With DFT (PBEsol), we obtain for a two-dimensional structure of Ga2TeSe a lattice parameter a of 3.907 Å and a thickness between the outermost atoms of 4.890 Å.
Calculations on AlIn2PAs2 (Cm) with DFT-LDA yield a lattice parameter a of 13.64 Å, a b lattice parameter of 4.130 Å, a c-axis length of 5.828 Å, a calculated density of 4.888 g/cm3, a nearest-neighbor distance averaged over all atoms of 2.443 Å and a conventional unit-cell parameter β of 115.1 °.
With DFT (PBE), we obtain for a Bi dopant on a Zr site (Bi_{Zr}) in ZrHfO4 (P-4m2) (1 of 4 replaced) a lattice parameter a of 3.636 Å, a c-axis length of 5.328 Å, a ⟨d⟩ from the doped site to its 4 NNs of 2.219 Å and a relative variation of the volume per atom of 3.113 %.
With DFT (PBEsol), we obtain for a Si dopant on a Sb site (Si_{Sb}) in famatinite Cu3SbS4 (1 of 4 replaced) a lattice parameter a of 5.285 Å, a c-axis length of 10.57 Å, a ⟨d⟩ from the doped site to its 4 NNs of 2.176 Å and a relative variation of the volume per atom of -2.836 %.
With r2SCAN meta-GGA, we obtain for a N dopant on an O site (N_{O}) in AgO (P42/mmc) (doped with 25% nitrogen) a lattice parameter a of 3.208 Å, a c-axis length of 5.526 Å, a ⟨d⟩ from the doped site to its 4 NNs of 2.086 Å and a relative variation of the volume per atom of -2.049 %.
Calculations on a Bi dopant on a Si site (Bi_{Si}) (site 2 of 2) in α-Si3N4 (1 of 12 replaced) with DFT (PBEsol) yield a lattice parameter a of 7.981 Å, a c-axis length of 5.698 Å, a ⟨d⟩ from the doped site to its 4 NNs of 2.124 Å and a relative variation of the volume per atom of 6.129 %.
Calculations on Ru substituting for Ni in Co3NiSi8 (Pm-3m) (1 in 4) with DFT (PBE) yield a lattice parameter a of 5.388 Å, a ⟨d⟩ from the doped site to its 8 NNs of 2.429 Å and a relative variation of the volume per atom of 1.039 %.
With DFT (PBE), we obtain for Ge (P43212) a lattice parameter a of 6.019 Å and a c-axis length of 7.103 Å. In the lab, it shows a = 5.927, c = 6.969 Å (simple tetragonal st12 (Ge-III), X-ray diffraction).
With PBE+D3(BJ), we obtain for a Sb dopant on a Sn site (Sb_{Sn}) in Sn2TiSe6 (P-3m1) (1 of 8 replaced) a lattice parameter a of 3.743 Å, a c-axis length of 17.95 Å, a ⟨d⟩ from the doped site to its 6 NNs of 2.741 Å and a relative variation of the volume per atom of -0.072 %.
Calculations on a Br dopant on a S site (Br_{S}) (next to 3 Sn) in SnZrS2Se2 (P3m1) (1 of 8 replaced) with PBE+D3(BJ) yield a lattice parameter a of 3.745 Å, a c-axis length of 12.00 Å, a ⟨d⟩ from the doped site to its 3 NNs of 2.879 Å and a relative variation of the volume per atom of 2.178 %.
With DFT (PBE), we obtain for a Zr dopant on a Ti site (Zr_{Ti}) (site 3 of 3) in CuTi (Amm2) (doped with 5.56% zirconium) a lattice parameter a of 4.481 Å, a b lattice parameter of 2.763 Å, a c-axis length of 14.34 Å, a ⟨d⟩ from the doped site to its 12 NNs of 2.837 Å and a relative variation of the volume per atom of 1.224 %.
Calculations on SnSSe (Imma) with r2SCAN meta-GGA yield a lattice parameter a of 7.470 Å, a b lattice parameter of 7.691 Å, a c-axis length of 10.62 Å, a calculated density of 5.000 g/cm3, a nearest-neighbor distance averaged over all atoms of 2.630 Å and a closest atom–atom distance of 2.592 Å.